[DFT-r2SCAN] As4 Ir2 Sr3 (C2/m): calculated E_gap = 0.00 eV
[DFT-HSE06] Mn1 S4 Yb2 (Fd-3m): calculated E_gap = 1.73 eV
[DFT-HSE06] As2 Ge5 Te8 (C2/m): calculated E_gap = 0.00 eV
[DFT-r2SCAN] Nb5Ru6Al (Immm): calculated E_gap = 0.00 eV
[DFT-HSE06] Br4 K1 Rb2 Tl1 (P2/m): calculated E_gap = 4.61 eV
[r2SCAN+U] Cr2 O12 P3 (R-3): calculated E_gap = 0.00 eV
[DFT-HSE06] triiron tetraselenide (I41): calculated E_gap = 1.06 eV; vs measured: Fe3Se4 (C2/m): band gap = 0 eV (metallic, no gap)
[DFT-r2SCAN] Co4 Hf5 In1 (P4/mmm): calculated E_gap = 0.00 eV
[DFT-r2SCAN] Al2 Ra1 Sn2 (I4/mmm): calculated E_gap = 0.00 eV
[DFT-r2SCAN] type-d potassium copper fluoride: calculated E_gap = 1.24 eV
[DFT-HSE06] Ba2 Ca1 Mo1 O6 (C2/m): calculated E_gap = 3.54 eV
[DFT-HSE06] BiTi8O7 (Cmmm): calculated E_gap = 0.00 eV